rVV10 run on ICl (iodine monochloride) (P2₁/c) finished: a = 11.672 Å, b-axis length = 4.330 Å, lattice constant c = 11.984 Å, unit-cell angle β = 117.68 deg
DFT (LDA) run on MoSi2-type Hf₂Cu finished: a = 3.107 Å, lattice constant c = 10.853 Å; vs lab value: a = 3.17, c = 11.133 Å (X-ray powder diffraction)
vdW-DF2 run on defect chalcopyrite mercury indium selenide finished: a = 6.162 Å, lattice constant c = 12.089 Å; vs lab value: a = 5.764, c = 11.8 Å
DFT-PBE run on K₃Cu₃Th₂S₇ (Cmcm) finished: a = 4.072 Å, b-axis length = 14.418 Å, lattice constant c = 24.725 Å